Cd substituting for Ag in Ag3Li3Ga2 in P-6m2 (1 in 9) was studied in PBEsol, where its lattice parameter a equals 5.694 Å, its c-axis length equals 4.480 Å, its ⟨d⟩ from the doped site to its 12 NNs equals 2.845 Å and its change in average atomic volume equals 1.335 %.

Within PBE+D3(BJ), substitutional Zn on the Ga site (site 1 of 2) in ε-GaTe (sublattice concentration 1/16) (remark: doubtful: the moment doesn't fit the electron count, so bands are partly filled on this k-mesh) is found to have a total magnetic moment per cell of 0.515 μ_B and a maximum atom-resolved spin moment of 0.018 μ_B.

In experiments on NaCrSe2 (R-3m), the saturation moment per atom is 0.75 μB (single crystal, in a saturating field, 2 K, SQUID magnetometry). Within HSEsol, NaCrSe$_{2}$ in #166 is found to have a magnetic moment per atom of 0.75 μB/atom.

Pt$_{2}$GeSi(100) surface in #31 (3.6-Å-thick slab) was studied in PBE, where its electronic DOS in a window of about ±0.2 eV centered on the Fermi energy equals 0.489 states/eV per atom.

SrAuSi$_{3}$(100) surface in #107 (6.7-Å-thick slab) was studied in PBE (remark: doubtful), where its electronic DOS in a window of about ±0.2 eV centered on the Fermi energy equals 0.524 states/eV per atom.

A neutral interstitial O atom in rock salt NaBr in #225 (32-atom host supercell, Na-rich regime) was studied in LDA (remark: doubtful: it includes the strain energy of another functional's geometry), where its ΔE$_{f}$ equals 0.34 eV.

Fe$_{2}$AlB$_{2}$ MAB phase(100) surface (4.3-Å-thick slab) was studied in PBEsol, where its mean nearest-neighbour (NN) spacing equals 1.983 Å, its height difference between the highest and lowest nuclei in the film equals 2.951 Å and its min. internuclear distance equals 1.749 Å.

Within rVV10, Te5Se in C2 is found to have a heat of formation of 0.00 eV atom⁻¹.

Within PBEsol, a neutral interstitial Li atom in Cd$_{5}$ZnS$_{3}$Se$_{3}$ in #156 (48-atom simulation cell) is found to have a calculated widest band gap in the vicinity of the Fermi level of 0.739 eV and a calculated gap between the highest occupied and lowest unoccupied levels of 0.000 eV.

Within HSE06, the (11-20) surface of trigonal Hg3SSeTe in P3m1, trigonal (6.7 Å slab) is found to have a valence band maximum below the vacuum level of 5.83 eV.

InGa$_{2}$As$_{3}$(100) surface in #44 (8.1-Å-thick slab) was studied in PBEsol, where its calculated E$_{g}$^dir equals 1.073 eV.

RuNiAl$_{2}$ in #123 was studied in AM05, where its electronic DOS in a window of about ±0.2 eV centered on the Fermi energy equals 0.353 states/eV per atom and its average v$_{F}$ equals 5.304 10⁵ m/s.